Simulation summary

chiolite Na₅Al₃F₁₄
functional: revPBE+D3
length of lattice vector a: 7.084 angstrom
c-axis lattice parameter: 10.540 angstrom
experiment: a = 7.019, c = 10.41 Å (chiolite)

Dy₂O₃ (space group #206)
functional: DFT (PBEsol)
length of lattice vector a: 10.546 angstrom
experiment: a = 10.63 Å (D5_3 (bixbyite type))

α-AgGaO₂
functional: r²SCAN+D4
C33: 462 GPa
C44: 12.5 GPa
C66: 85.2 GPa

cubic Hf₃N₄
functional: vdW-DF-cx
computed smallest direct band-gap energy Eg,dir: 1.08 eV
experiment: band gap 1.8 eV (cubic Th3P4 type, nearly direct; spectroscopy combined with theory, soft X-ray spectroscopy)

Na₂W₂O₇ (space group #64)
functional: PBE+U
length of lattice vector a: 7.298 angstrom
b lattice parameter: 12.124 angstrom
c-axis lattice parameter: 15.084 angstrom
experiment: a = 7.216, b = 11.899, c = 14.716 Å (diffraction, on the paper's own axes)

AlCl3 (space group C2/m)
functional: revPBE+D3
E_f: -1.65 eV/atom
experiment: formation enthalpy -704.2 kJ/mol, or -1.825 eV/atom (298.15 K)

K₂ReH₉ (space group #189)
functional: r²SCANh
mean atomic volume: 12.0 Å^3/atom
experiment: volume 12.23 Å³/atom (diffraction)

Cs₂CrO₄ (space group #62)
functional: vdW-DF3-opt2
mean atomic volume: 20.7 Å^3/atom
experiment: volume 20.71 Å³/atom (diffraction)